Within MACE-MPA-0+D3(BJ) (machine-learned potential), monoclinic O4 Sn1 Zr1 (C2) (+1.5% biaxial strain parallel to (001)) is found to have an atomic volume of 23.6 Å³/atom.
tetragonal As2 Ca1 Co1 Ni1 (I-4m2) (+2% biaxial strain parallel to (110)) was studied in MACE-MPA-0 (machine-learned potential), where its atomic volume equals 16.9 Å³/atom.
Within GGA-PBE, trigonal C2 Pd1 Rb2 (P-3m1) (+0.75% biaxial strain parallel to (0001)) is found to have an atomic volume of 27.7 Å³/atom. In experiments on unstrained C2 Pd1 Rb2 (P-3m1), the volume is 26.30 Å³/atom (diffraction).
Within SevenNet-0 (machine-learned potential), rhombohedral Co1 Mn1 Nb2 Sb2 (R3m) (-1.5% [11-20] uniaxial strain) is found to have an atomic volume of 17.9 Å³/atom.
Within PBE+D3(BJ), hexagonal Ga1 In1 S2 (P-6m2) (+3% [0001] uniaxial strain) is found to have an atomic volume of 24.4 Å³/atom.
B2 ScRu (Pm-3m) (at 4 GPa) was studied in MACE-MPA-0 (machine-learned potential), where its atomic volume equals 16.2 Å³/atom. Measurements on ScRu (Pm-3m) at ambient pressure find a volume of 16.43 Å³/atom (diffraction).
Within PBE+U, orthorhombic Ca1 Cr4 O8 Sr1 (Immm) is found to have an atomic volume of 13.5 Å³/atom.
orthorhombic Si4 Ta1 Ti1 (F222) was studied in optB86b-vdW, where its atomic volume equals 14.4 Å³/atom.
triclinic Al1 Mn1 O3 (P-1) (-1.2% biaxial strain parallel to (001)) was studied in MACE-MPA-0 (machine-learned potential), where its atomic volume equals 9.7 Å³/atom.
Within SevenNet-l3i5 (machine-learned potential), tetragonal In1 Na1 O2 Zn1 (I4mm) (at a pressure of 7.5 GPa) is found to have an atomic volume of 13.5 Å³/atom.
Within EAM (force field), tetragonal Co3 Fe2 Pt3 (P-4m2) (+0.8% biaxial strain parallel to (001)) is found to have an atomic volume of 12.4 Å³/atom.
ScAl3O6 (R3) was studied in MACE-MPA-0 (machine-learned potential), where its atomic volume equals 9.4 Å³/atom.
PdNiGeSi (Pmn21) was studied in PET-OMat-S (machine-learned potential), where its atomic volume equals 14.4 Å³/atom.
trigonal In1 N2 Sc1 (P3m1) was studied in PET-MAD-S 1.6 (machine-learned potential), where its atomic volume equals 11.9 Å³/atom.
rhombohedral As1 In4 P3 (R3m) was studied in PBE+D3(BJ), where its atomic volume equals 26.5 Å³/atom.
InGa3AlSb5 (Imm2) was studied in PBE+D4, where its atomic volume equals 30.3 Å³/atom.